Calculated properties

Formula; Symmetry; Theory; Volume [A^3/atom]; experiment
tetragonal UCs2OCl4; P4/mmm; r2SCAN; 35.3; -
cubic ThCs2F6; Fm-3m; HSE06; 26.1; -
CsAu2TaTe4; P2; r2SCAN; 39.1; -
orthorhombic LaOS; Cmce; vdW-DF-cx; 19.0; volume = 19.43 Å³/atom (diffraction)